Simulation summary

Mg₃O₆W in R3̄, S_O defect (site 1 of 2), 8.33% S
functional: HSE
calculated widest DOS gap near the Fermi level EF: 3.753 eV
calculated occupied-unoccupied gap: 3.753 eV

BaCu₂Sb₂ in P4/nmm
functional: HSE
D(E) averaged from about 0.2 eV below to about 0.2 eV above EF: 0.289 states/eV per atom

sodium (Na) in Im3̄m
functional: EAM (force field)
atomic volume: 39.5 Å^3/atom
experiment: volume 37.98 Å³/atom (78 K, diffraction)

CsF₆HgNa in P312
functional: r²SCAN
D(E) averaged from about 0.4 eV below to about 0.4 eV above EF: 0.621 states/eV per atom

Zr3PtNi2Zn3 in P31m
functional: r²SCAN
unit-cell parameter a: 6.955 angstrom
c lattice constant: 3.461 angstrom

GePdSiTi₂ in Pmc2₁
functional: PET-OMAD-S (machine-learned potential)
bulk elastic modulus: 144 GPa

Mo₆Ta₅W in Immm
functional: PET-OMat-S (machine-learned potential)
formation energy: -0.17 eV/atom

La₇Sr in Immm
functional: MS1
remark: doubtful: it includes the strain energy of another functional's geometry
formation energy: 0.05 eV/atom

Co₉Si₂Y in I4₁/amd, Zn_Si defect, 1 in 4
functional: GGA-PBEsol
D(E) averaged from about 0.4 eV below to about 0.4 eV above EF: 1.204 states/eV per atom
spin polarization near the Fermi level: -44.13 %
net spin magnetic moment per cell: 19.55 μ_B
max. atomic spin moment ms: 1.256 μ_B

Ag₃AlZn₃(0001) slab in P6₃/m, 11.1 Å film
functional: r²SCAN
E_surf: 0.90 J m-2

CdCl2-type cobalt chloride in R3̄m, two-dimensional (2D) nanosheet, 3 layers
functional: mTASK
ionization potential: 6.69 eV

CrRh₃ in Pm3̄m
functional: DFT-LDA
D(E) averaged from about 0.4 eV below to about 0.4 eV above EF: 1.074 states/eV per atom
spin polarization near the Fermi level: 32.92 %
max. atomic spin moment ms: 1.694 μ_B